Computed values

In2SeS (Amm2) by rev-vdW-DF2 → average volume per atom 28.4 Å^3/atom
AsO4Sc (I-4) by PBEsol → average volume per atom 22.7 Å^3/atom
Ba2O6RuTi (P4/mmm), -0.5% (001) biaxial strain by PBE → average volume per atom 13.0 Å^3/atom
AuCoSn2 (P3m1) by PBEsol → average volume per atom 19.1 Å^3/atom
Ba2S6TaY (Fm-3m), under 4 GPa by MACE-MPA-0 (machine-learned potential) → average volume per atom 24.8 Å^3/atom
O2SeW (P4/mmm) by PBE → average volume per atom 18.4 Å^3/atom
cubic CsPbBr3 (Pm-3m) by r²SCAN → average volume per atom 42.0 Å^3/atom [experiment: volume 40.45 Å³/atom (diffraction)]
B3 AlP, [001] axis strained uniaxially by -1.5% by PBEsol → average volume per atom 20.3 Å^3/atom
Hf2N7Ti3Zr2 (R3m), +1.5% (0001) biaxial strain by LDA → average volume per atom 10.6 Å^3/atom
VZr (Pm-3m), [001] axis strained uniaxially by +1.2% by PBEsol → average volume per atom 18.3 Å^3/atom
Cd2SeTe (P-4m2) by PBE+D3 → average volume per atom 31.3 Å^3/atom
B2 AlCo by PBEsol → average volume per atom 11.3 Å^3/atom